formula & space group & measured & theory & volume [Å³ per atom] \\
\hline
InGaO3 & R32 & InGaO3 (P63/mmc): volume = 11.42 Å³/atom (diffraction) & PET-OMat-S (machine-learned potential) & 11.6 \\
tin disulfide (SnS2) & I-42d & - & LDA & 25.0 \\
intermetallic AuCu2Sn & Pmmn & - & PBEsol & 15.4 \\
cubic Ba2BiTaO6 & Fm-3m & - & PBE & 16.3 \\